Formula & Space group & Case & experiment & Method & Remark & Result \\
\hline
trigonal Al$_{3}$InN$_{6}$Sc$_{2}$ & P$\bar{3}$m1, no. 164 & +1.6% biaxial strain parallel to (0001) & - & GAM & - & volume per atom 10.6 Å^3/atom \\
monoclinic CTi$_{2}$Zr & C2/m, no. 12 & - & - & DFT-LDA & - & D(E) averaged from about 0.4 eV below to about 0.4 eV above E$_{F}$ 0.971 states/eV per atom \\
PtRuCuAl3 & Pmm2 & - & - & vdW-DF-cx & - & theoretical E$_{g}$ 0.00 eV \\
orthorhombic ordered LaPtSb$_{0.25}$As$_{0.75}$ & Imm2, no. 44 & - & - & r2SCAN-L & - & theoretical E$_{g}$ 0.00 eV \\
TaNi & P4/nmm & - & - & PET-OMat-S (machine-learned potential) & - & Voigt–Reuss–Hill shear modulus 69.41 GPa; Young's modulus (Voigt–Reuss–Hill average) 187.0 GPa; second-order elastic constant C$_{11}$ 260.0 GPa; second-order elastic constant C$_{12}$ 218.7 GPa; second-order elastic constant C$_{13}$ 138.7 GPa; second-order elastic constant C$_{33}$ 322.4 GPa \\
monoclinic CoFe$_{2}$Ir$_{6}$Zr$_{3}$ & C2/m, no. 12 & - & - & BEEF-vdW & - & ΔH$_{f}$ -0.53 eV per atom \\
tetragonal Mn$_{3}$Pt & P4mm, no. 99 & - & - & DFT (PBEsol) & not the ground state & net spin moment 0.00 μ_B/atom \\
hexagonal Ga$_{2}$Hf & P6/mmm, no. 191 & - & - & rev-vdW-DF2 & - & D(E) averaged from about 0.2 eV below to about 0.2 eV above E$_{F}$ 0.170 states/eV per atom; average band velocity magnitude at E$_{F}$ 4.950 10⁵ m/s \\
rhombohedral ordered In$_{0.5}$Al$_{0.5}$P$_{0.75}$Sb$_{0.25}$ & R3m, no. 160 & - & - & evGW@r2SCAN & - & theoretical smallest valence-to-conduction band gap at the same k-point 1.489 eV \\
YScN2 & Pmmn & - & - & N12 & without LO-TO splitting & ω$_{max}$(Γ) 574 cm⁻¹ \\
tetragonal CuGa$_{2}$LiSe$_{4}$ & I$\bar{4}$2m, no. 121 & +0.5% uniaxial deformation along [100] & - & DFT (PBEsol) & - & volume per atom 22.0 Å^3/atom \\
tetragonal ordered Ga$_{0.2}$Al$_{0.8}$As$_{0.8}$P$_{0.2}$ & I$\bar{4}$m2, no. 119 & - & - & r2SCAN meta-GGA & - & ΔH$_{f}$ -0.61 eV per atom \\
cubic FeZn & Pm$\bar{3}$m, no. 221 & - & - & DFT (PBEsol) & - & volume per atom 12.0 Å^3/atom \\
monoclinic AlBN$_{2}$ & Cm, no. 8 & +0.5% biaxial strain parallel to (010) & - & r2SCAN+rVV10 & - & volume per atom 8.7 Å^3/atom \\
orthorhombic Al$_{5}$Ru$_{3}$ & Amm2, no. 38 & - & - & r2SCAN meta-GGA & - & volume per atom 14.1 Å^3/atom \\
monoclinic GeMoO$_{2}$ & C2/m, no. 12 & cell parameters taken from MoSnO$_{2}$ & - & r2SCAN+rVV10 & - & net spin moment 0.00 μ_B/atom \\
tetragonal Au$_{2}$GaLaTi & I$\bar{4}$m2, no. 119 & - & - & PET-MAD-S 1.6 (machine-learned potential) & without LO-TO splitting & ω$_{max}$(Γ) 210 cm⁻¹ \\
cubic HfNZr$_{3}$ & Pm$\bar{3}$m, no. 221 & - & - & MACE-MPA-0 (machine-learned potential) & - & longitudinal wave velocity of the polycrystalline aggregate 5.102 km/s; polycrystalline transverse sound velocity 2.709 km/s; elastic Debye temperature θ$_{D}$ 338.7 K \\
Sn2Ge2S3Se & Cm & +2% biaxial strain in the (001) plane & - & DFT (PBEsol) & - & lattice parameter along the a axis 13.56 Å; lattice parameter b 4.028 Å; unit-cell edge length c 6.816 Å; ρ 5.038 g cm⁻³; average nearest-neighbor distance 2.608 Å; smallest first-neighbour distance of germanium 2.461 Å \\
Sr2SnSe3 & P-3m1 & - & - & PBEsol on HSE06 bands + spin-orbit coupling & - & direction-averaged μ$_{e}$ at 300 K 67.33 cm2/V·s; in-plane (basal) electron mobility at 300 K 81.38 cm2/V·s; mobility of electrons parallel to the c axis at T = 300 K 39.21 cm2/V·s \\
tetragonal AsBeLi & P4/nmm, no. 129 & - & a = 3.749, c = 6.219 Å (X-ray diffraction), density = 3.41 g/cm³ (ZrSiS type, single crystal) & DFT (PBEsol) & - & lattice parameter along the a axis 3.717 Å; unit-cell edge length c 6.152 Å; ρ 3.550 g cm⁻³; average nearest-neighbor distance 2.425 Å; smallest first-neighbour distance of arsenic 2.319 Å; longest As–neighbour distance in the first coordination sphere 2.319 Å \\
monoclinic AlCdCuS$_{3}$ & Cm, no. 8 & +2% biaxial strain parallel to (001) & - & DSH & - & theoretical E$_{g}$ 2.63 eV \\
SrZn2In & F-43m & - & - & rSCAN & - & theoretical E$_{g}$ 0.00 eV \\
orthorhombic O$_{5}$Sb$_{2}$Zr & Cmc2$_{1}$, no. 36 & - & - & r2SCAN+D3(BJ) & doubtful: it includes the strain energy of another functional's geometry & ΔH$_{f}$ -2.21 eV per atom \\
monoclinic Al$_{4}$As$_{6}$BGa & Cm, no. 8 & - & - & GFN1-xTB (tight binding) & - & elastic Debye temperature θ$_{D}$ 327.8 K \\
rhombohedral NbP$_{2}$Y & R$\bar{3}$m, no. 166 & cell parameters taken from YHfP$_{2}$ & - & HSE06 hybrid DFT & - & D(E) averaged from about 0.2 eV below to about 0.2 eV above E$_{F}$ 0.322 states/eV per atom; average band velocity magnitude at E$_{F}$ 4.871 10⁵ m/s \\
monoclinic ordered Zn$_{0.75}$Cd$_{0.25}$S$_{0.25}$Se$_{0.25}$Te$_{0.5}$ & Cm, no. 8 & - & - & Stillinger-Weber (force field) & - & volume per atom 26.1 Å^3/atom \\
rhombohedral ordered In$_{0.75}$Ga$_{0.25}$Se$_{0.5}$S$_{0.5}$ & R3m, no. 160 & uniaxial strain ∥ [11$\bar{2}$0]: +3%, transverse dimensions constant & - & r2SCAN-L & - & theoretical E$_{g}$ 0.75 eV \\
rhombohedral AuNi$_{5}$Sn$_{6}$ & R$\bar{3}$, no. 148 & -0.75% biaxial strain parallel to (0001) & - & HSE06 hybrid DFT & - & volume per atom 17.7 Å^3/atom \\
trigonal AlGa$_{2}$N$_{3}$ & P3m1, no. 156 & +2% uniaxial deformation along [0001] & AlGa2N3 (alloy, P63mc): band gap = 4.09 eV (film, photoluminescence peak) & HSE06 hybrid DFT & - & theoretical smallest valence-to-conduction band gap at the same k-point 3.450 eV \\
tetragonal AgCoIr & I4mm, no. 107 & - & - & PET-OMat-S (machine-learned potential) & - & volume per atom 14.4 Å^3/atom \\
β-TaNO & P21/c & - & highest zone-centre phonon = 835 cm⁻¹ (powder, Raman at ambient conditions) & DFT (PBEsol) & without LO-TO splitting & ω$_{max}$(Γ) 827 cm⁻¹ \\